{"compound": "lead zirconate", "space_group": "Amm2", "system": "-2.4% uniaxial strain along [100], other dimensions held", "method": "DFT (r2SCAN)", "mean electron mass [electron masses]": 0.36}
{"compound": "ScInN2", "space_group": "P-6m2", "system": "+3.6% uniaxial strain along [0001]", "method": "PET-OMat-S (machine-learned potential)", "remark": "without LO-TO splitting", "top optical phonon [cm⁻¹]": 545}
{"compound": "Ta2NbWCo12", "space_group": "I4/mmm", "system": "-0.8% biaxial strain in the (001) plane", "method": "DFT (PBEsol)", "strain normal to the (001) plane [%]": 0.749}
{"compound": "HfSn3S5Se3", "space_group": "Pm", "method": "r2SCANh", "remark": "doubtful: the step to a band edge, which was taken from another method's bands, may not hold here", "calculated smallest direct gap [eV]": 1.042}
{"compound": "NaLi2F3", "space_group": "Immm", "system": "at 3 GPa", "method": "HSE06@PBE", "calculated band gap [eV]": 10.12}
{"compound": "carbon", "system": "ultrathin sheet, +3% biaxial strain in its plane", "method": "PET-MAD-S 1.6 (machine-learned potential)", "energy relative to the unstrained cell [meV/atom]": 46.45, "mean in-plane stress, positive in tension [N/m]": 8.907}
{"compound": "PbSnTe2", "space_group": "R-3m", "method": "DFT (LDA)", "elastic constant C33 [GPa]": 73.39, "elastic constant C44 [GPa]": 52.67}
{"compound": "Ag2PdP2O7", "space_group": "C2/c", "system": "-2% biaxial strain in the (010) plane", "method": "PET-OMat-S (machine-learned potential)", "volume [Å³ per atom]": 14.5, "expt.": "unstrained Ag2PdP2O7 (C2/c): volume = 13.71 Å³/atom (293 K, diffraction)"}
{"compound": "platinum digermanide", "space_group": "Pnnm", "method": "DFT (PBEsol)", "volume [Å³ per atom]": 17.4, "expt.": "volume = 17.39 Å³/atom (diffraction)"}
{"compound": "CsLaZr2O6", "space_group": "Amm2", "system": "-3% uniaxial strain along [010], other dimensions held", "method": "DFT (PBE)", "mean distance to the nearest neighbour [Å]": 2.201, "shortest distance from Cs to its first shell of neighbours [Å]": 2.881, "longest distance from Cs to its first shell of neighbours [Å]": 3.689}
{"compound": "Pb4S2SeTe", "space_group": "P3m1", "method": "DFT (r2SCAN)", "hole mass (harmonic mean over directions) [m_e]": 0.428}
{"compound": "Pb2GeSi", "space_group": "C2/m", "method": "DFT (PBE)", "energy of formation [eV per atom]": 0.26}
{"compound": "Cu6ZnGe", "space_group": "P-6m2", "system": "+1.6% biaxial strain in the (0001) plane", "method": "PET-OMAD-S (machine-learned potential)", "energy relative to the unstrained cell [meV/atom]": 4.375, "mean in-plane stress, positive in tension [GPa]": 3.569}
{"compound": "L12 AuNi3", "method": "DFT (PBE)", "mean Fermi velocity [10⁵ m/s]": 2.174, "spin polarisation near the Fermi level [%]": -77.60, "shear modulus (Hill average) [GPa]": 67.54, "Young's modulus (Hill average) [GPa]": 179.8, "elastic constant C11 [GPa]": 232.6, "elastic constant C12 [GPa]": 149.7}
{"compound": "ordered Hf0.6Zr0.4O2", "space_group": "I4/mmm", "method": "rSCAN", "volume [Å³ per atom]": 10.7}
{"compound": "Al3P2As", "space_group": "P3m1", "method": "WC", "elastic constant C13 [GPa]": 44.24, "elastic constant C33 [GPa]": 158.0, "elastic constant C44 [GPa]": 38.28}
{"compound": "SnGe", "space_group": "F-43m", "method": "LAK", "remark": "without LO-TO splitting", "top optical phonon [cm⁻¹]": 230}
{"compound": "PbSnTi2O6", "space_group": "P4/mmm", "method": "DFT (PBEsol)", "density [g/cm³]": 7.192, "mean distance to the nearest neighbour [Å]": 2.113, "lattice constant a [Å]": 3.910, "lattice constant c [Å]": 7.818, "mean distance from the Ti site to its 6 nearest neighbours [Å]": 1.955}
{"compound": "NaLiNb2O6", "space_group": "Cmmm", "method": "MACE-MPA-0 (machine-learned potential)", "bulk modulus [GPa]": 134}
{"compound": "ZrPtS4", "space_group": "P2/m", "system": "+2% uniaxial strain along [010]", "method": "PBE+D3(BJ)", "hole mass (harmonic mean over directions) [m_e]": 0.503, "energy relative to the unstrained cell [meV/atom]": 3.539, "uniaxial stress, positive in tension [GPa]": 2.913}
{"compound": "LuYO3", "space_group": "P3m1", "system": "+2% biaxial strain in the (0001) plane, other dimensions held", "method": "DFT (PBEsol)", "remark": "doubtful", "longest distance from Lu to its first shell of neighbours [Å]": 2.189}
{"compound": "B2 TiPt", "method": "DFT (PBE)", "remark": "doubtful", "mean Fermi velocity [10⁵ m/s]": 3.825}
{"compound": "IrCu", "space_group": "P-6m2", "method": "PET-OMat-S (machine-learned potential)", "shear modulus (Hill average) [GPa]": 79.88, "Young's modulus (Hill average) [GPa]": 214.0, "elastic constant C11 [GPa]": 400.5, "elastic constant C12 [GPa]": 192.6, "elastic constant C13 [GPa]": 124.1, "elastic constant C33 [GPa]": 337.3}
{"compound": "ScGa2AlO6", "space_group": "R3", "system": "-2.25% biaxial strain in the (0001) plane", "method": "DFT (LDA)", "mean electron mass [electron masses]": 0.42}
{"compound": "CrMoC2", "space_group": "R-3m", "method": "SevenNet-l3i5 (machine-learned potential)", "bulk modulus [GPa]": 324}
{"compound": "Ga8SnGeO16", "space_group": "P-1", "system": "-1% biaxial strain in the (010) plane", "method": "DFT (PBEsol)", "mean electron mass [electron masses]": 0.26}
{"compound": "titanium dioxide-II", "system": "+1.6% uniaxial strain along [001], other dimensions held", "method": "Buckingham (force field)", "lowest optical phonon at the zone centre (negative if imaginary) [cm⁻¹]": 223.8}
{"compound": "HfZr3S2Se6", "space_group": "Pm", "system": "+3% uniaxial strain along [010]", "method": "HSE06@PBE", "calculated smallest direct gap [eV]": 1.188}
{"compound": "Ti2Mo2SeTe7", "space_group": "P3m1", "system": "-1.6% biaxial strain in the (0001) plane", "method": "DFT (LDA)", "density of states within about 0.4 eV of the Fermi level [states/eV per atom]": 0.521, "energy relative to the unstrained cell [meV/atom]": 5.245, "mean in-plane stress, positive in tension [GPa]": -1.977}
{"compound": "V3Co2NiSi3", "space_group": "P3m1", "system": "-0.8% uniaxial strain along [1-100]", "method": "DFT (PBE)", "net moment [μB per atom]": 0.04}
{"compound": "AuZn", "space_group": "R-3m", "method": "PBE+D3", "density of states within about 0.2 eV of the Fermi level [states/eV per atom]": 0.301, "mean Fermi velocity [10⁵ m/s]": 11.01}
{"compound": "Zn3GeO4", "space_group": "Cm", "system": "at 8 GPa", "method": "PBE+D3", "remark": "doubtful: the gap is so narrow that the bands may be crossed or inverted", "calculated band gap [eV]": 0.12}